Simulation summary

* hafnium titanium niobium nitride (Hf₂TiNb₄N₇) (Imm2), +3.38% [100]/[001] shear strain: WC calculated band gap 0.0 eV
* alpha-quartz SiO₂, +1% uniaxial strain parallel to [1-100]: HSE06 calculated band gap 7.5 eV [experiment: unstrained SiO2 (quartz, P3121): band gap = 9.0 eV (approximate)]
* gallium telluride (GaTe), two-dimensional structure: WC+SOC calculated band gap 1.3 eV
* PbTiSrBaO₆ (Pmm2), under biaxial strain of +2.4% in the (001) plane: HSEsol calculated band gap 2.3 eV
* zirconium hafnium silicide (ZrHf₃Si₄) (Pmm2): PW91 calculated band gap 0.0 eV
* Sn5S3Se7 (P3m1), -3% biaxial strain in the (0001) plane: r²SCAN+D3(BJ) calculated band gap 0.7 eV
* Ge3C (P3m1), +2.4% biaxial strain in the (10-10) plane: rSCAN calculated band gap 0.0 eV
* Rh-Ni-Ag-Al compound Rh₂NiAgAl₁₂ (I4/mmm), at 8 gigapascals: LDA calculated band gap 0.0 eV
* magnesium zinc oxide (MgZnO₂) (Pm), under biaxial strain of +1% in the (010) plane: PBE calculated band gap 1.6 eV [experiment: Mg0.5Zn0.5O (alloy): band gap = 4.5 eV (film, metastable solid solution)]
* CuPt-ordered AlInP₂: GW (G0W0@PBEsol) calculated band gap 2.0 eV [experiment: In0.5Al0.5P (zincblende random alloy, F-43m): smallest direct gap = 2.6 eV (film, low-temperature optical absorption)]
* Sr₆CN₂Se (P4/mmm): PBEsol calculated band gap 0.0 eV
* perovskite ZrBaS₃: PBE calculated band gap 1.0 eV [experiment: band gap = 1.7 eV (distorted perovskite, powder, photoluminescence and diffuse reflectance)]
* nickel iron nitride (NiFe₇N₂) (P4/mmm): HSE06 calculated band gap 0.0 eV
* lithium palladium oxide (Li₂PdO₂) (C2/c): PBE calculated band gap 0.0 eV
* Zn₄SSe₂Te (Pmm2): PBEsol calculated band gap 1.0 eV
* indium gallium aluminum antimonide (In₂Ga₃AlSb₆) (P3m1), under biaxial strain of -0.5% in the (0001) plane: PBEsol calculated band gap 0.0 eV
* Sn₂TeO₅ (C2/c): HSE06@PBE calculated band gap 2.0 eV
* scandium aluminum nitride (ScAlN₂) (P3m1): HSE06 calculated band gap 4.4 eV
* WHfS₃Se (P3m1): HSE06 calculated band gap 0.0 eV
* Bi₂O₂Se (I4/mmm), under biaxial strain of +3.6% in the (110) plane: PBEsol calculated band gap 0.3 eV
* gallium aluminum oxide (Ga₃AlO₆) (R3), under biaxial strain of -0.8% in the (0001) plane: r²SCAN+D4 calculated band gap 4.4 eV [experiment: Al0.5Ga1.5O3 (alloy, monoclinic beta, C2/m): band gap = 5.15 eV (film, XPS energy loss onset)]
* Hg₂Mg₂Se₃Te (Cm): GLLB-SC calculated band gap 1.0 eV
* cubic perovskite MgRbF₃ (Pm-3m): PBE+D3(BJ) calculated band gap 7.1 eV
* barium strontium zirconium oxide (BaSrZr₂O₆) (Amm2): r2SCAN calculated band gap 3.8 eV